Simulation summary

tetragonal Ti5H4S2 (space group I4/mmm) by GGA-PBEsol → mass density 4.30 g/cc, energy above the convex hull of competing phases 118 meV atom⁻¹, total density of states (TDOS) at E_F 0.48 per eV per atom
orthorhombic CuVO3 (space group Pnma) by r²SCAN → G-modulus 27 GPa, Young's modulus E 68 GPa
cubic KBaScWO6 (space group F-43m) by r²SCAN → mass density 6.26 g/cc, energy above the convex hull of competing phases -5 meV atom⁻¹, energy of cohesion 6.18 eV/atom
tetragonal CaC2 (space group I4/mmm) by r²SCAN → ΔE_f -0.14 eV/atom [expt.: formation enthalpy = -59.8 kJ/mol, or -0.2066 eV/atom (298 K)]
Ba2HfZrN4 (space group I-4) by r²SCAN → G-modulus 31 GPa, Young's modulus E 83 GPa
tetragonal LaSbSe (space group P4/nmm) by r2SCAN+rVV10 → computed electronic band gap 0.00 eV
monoclinic Th2Te3Se3 (space group Pm) by the study of doping limits (r2SCAN+rVV10, against HSE06's band edges) → p-type doping limit relative to the valence band maximum -0.26 eV, depth of the n-type pinning level below the bottom of the conduction band -0.36 eV
Ac2GaN3 (space group Pnma) by HSE → computed direct band gap 1.61 eV, bandgap calculated with spin–orbit coupling (SOC) 1.53 eV
rhombohedral NaPt2Al4 (space group R-3m) by GGA-PBEsol → cell volume per atom 17.6 Å3/atom
tetragonal GaAlSb2 (space group I-42d) by the study of doping limits (r2SCAN+rVV10, against HSE06's band edges) → p-type doping limit relative to the valence band maximum -0.65 eV, depth of the n-type pinning level below the bottom of the conduction band 0.09 eV
orthorhombic BaRu2SiC (space group Cmcm) by GGA-PBEsol → mass density 7.57 g/cc, energy above the convex hull of competing phases 243 meV atom⁻¹, total density of states (TDOS) at E_F 0.79 per eV per atom
HfRh (space group Pm-3m) by r²SCAN → net spin moment 0.00 μB per atom
TmPt9Bi2 (space group P-3m1) by r²SCAN → bulk modulus B 183 GPa
Li4MgO3 (space group R-3m) by r²SCAN → cell volume per atom 8.2 Å3/atom
VS (space group Pmmn) by GGA-PBEsol → cell volume per atom 13.2 Å3/atom [expt.: VS (P63/mmc): volume = 14.21 Å³/atom (diffraction)]
SrGeSF (space group R-3m) by r²SCAN → cell volume per atom 22.5 Å3/atom
Zr3Pt (space group Pm-3n) by r²SCAN → mass density 9.66 g/cc, energy above the convex hull of competing phases 31 meV atom⁻¹, energy of cohesion 6.29 eV/atom, total density of states (TDOS) at E_F 1.21 per eV per atom
SiC (space group P21) by r2SCANh → net spin moment 0.00 μB per atom
(100)-oriented cubic PdGe2 surface (space group Pa-3) by r2SCAN+rVV10 → specific surface energy 0.75 J/m²
triclinic Hf4Zr3TiO16 (space group P1) by r²SCAN → cell volume per atom 11.1 Å3/atom
tetragonal ZrW3Zn (space group P4/nmm) by r²SCAN → energy above the convex hull of competing phases 80 meV atom⁻¹, total density of states (TDOS) at E_F 0.53 per eV per atom
monoclinic MgBe4TeSe4 (space group P2_1) by HSE → computed direct band gap 4.10 eV, bandgap calculated with spin–orbit coupling (SOC) 3.74 eV
orthorhombic CoSbS (space group Pca2_1) by r2SCAN+rVV10 → mass density 7.17 g/cc, energy above the convex hull of competing phases 27 meV atom⁻¹, energy of cohesion 4.00 eV/atom [expt.: density = 7.02 g/cm³ (willyamite)]
monoclinic HgGa2Se2S2 (space group C2) by r²SCAN → mass density 5.44 g/cc, energy of cohesion 3.08 eV/atom